[SCAN] LiZrPdIn (space group F4̄3m): calculated smallest valence-to-conduction band gap at the same k-point = 1.338 eV
[DFT-PBEsol] YHf2NbO8 (space group I-4): calculated smallest valence-to-conduction band gap at the same k-point = 3.464 eV
[GW (G0W0@PBE)] GaAl₆As₇ (space group R3m): calculated smallest valence-to-conduction band gap at the same k-point = 2.236 eV
[optB88-vdW] Na2InGaH4 (space group Amm2): calculated smallest valence-to-conduction band gap at the same k-point = 0.974 eV
[HSE03] ordered MgS₀.₅Se₀.₅ (space group P4̄m2): calculated smallest valence-to-conduction band gap at the same k-point = 3.639 eV
[optB88-vdW] KTlTeSe₄ (space group Cm), under biaxial strain of +0.8% in the (001) plane: calculated smallest valence-to-conduction band gap at the same k-point = 0.892 eV
[DFT-HSE06] AgGaGeSe4 (space group I-4), +2.4% uniaxial strain along [100]: calculated smallest valence-to-conduction band gap at the same k-point = 2.222 eV, strain-induced change in total energy = 1.496 meV/atom, uniaxial stress (tension positive) = 0.779 GPa [expt.: unstrained Ag0.5Ga0.5Ge0.5Se2 (alloy, I-42d): band gap 1.85 eV (optical absorption)]
[HISS] CdInGaSe2Te2 (space group C2): calculated smallest valence-to-conduction band gap at the same k-point = 2.072 eV